DFT results

When an isolated sheet of C is calculated with PBE+D3(BJ), the work function Φ is 4.23 eV.
We ran PBE on ordered GaP$_{0.5}$As$_{0.5}$ (001) (C2/m) (13.6 Å film) and found that its work function Φ is 4.98 eV.
We ran PBEsol on C54-TiSi$_2$ (010) (4.1 Å film) and found that its work function Φ is 4.46 eV. Measurements on TiSi2 (Fddd) find a work function of 4.53 eV (photoemission in ultrahigh vacuum).
When a (001) thin film of indium arsenide InAs (about 14 Å thick, with Bi for the outermost As) is calculated with MS2, the work function Φ is 4.54 eV.
When δ′-NbN (10$\bar{1}$0) (P6$_3$/mmc) (10.3 Å film) is calculated with PBE, the work function Φ is 3.67 eV. Experimentally, NbN (phase not stated) has a work function of 3.92 eV.
When a (010)-oriented surface of tantalum niobium nitride Ta$_2$NbN$_3$ (Imm2) (9.0 Å film) is calculated with PW91, the work function Φ is 4.35 eV.
When an isolated sheet of As1 Br1 Ta1 (R3m) (1 layer) is calculated with PBE+D3(BJ) (remark: doubtful), the work function Φ is 3.87 eV.
When a sheet of HfVS4 is calculated with BLYP, the work function Φ is 5.63 eV.